At the r2SCAN+rVV10 level, rhombohedral TaS$_{2}$ (R$\bar{3}$m, rhombohedral) shows a volume per atom of 19.9 A^3/atom. In experiments on TaS2 (Fmm2), the volume is 35.06 Å³/atom (diffraction). At the RPBE level, tetragonal TcOsO$_{6}$ (P4/mmm, tetragonal) (16 GPa) shows a volume per atom of 12.7 A^3/atom. At the PET-OMat-S (machine-learned potential) level, rhombohedral Al$_{10}$CuTa (R$\bar{3}$, rhombohedral) (under uniaxial strain of +1% in the [0001] direction) shows a volume per atom of 16.2 A^3/atom. At the PET-OMAD-S (machine-learned potential) level, rhombohedral VZr$_{3}$C$_{2}$N$_{2}$ (R3m, rhombohedral) shows a volume per atom of 11.3 A^3/atom.